Computed values

GGA-PBEsol run on YBiO3 [R-3], (0001) surface, 14.8 Å film finished: calculated smallest direct gap = 2.300 eV [measured: YBiO3 (defective fluorite-type cubic, Fm-3m): smallest direct gap 3.6 eV (film, spectroscopic ellipsometry and optical transmission)]
HSEsol run on tetragonal Sn3Ge2Si (100) [I-4m2], 8.6 Å thick hydrogen-passivated film finished: calculated smallest direct gap = 1.475 eV